Computed values

| formula | symmetry | lab value | functional | volume [Å³/atom] |
|---|---|---|---|---|
| Ag2TeO3 | P21/c | volume = 15.13 Å³/atom (diffraction) | r²SCAN | 15.3 |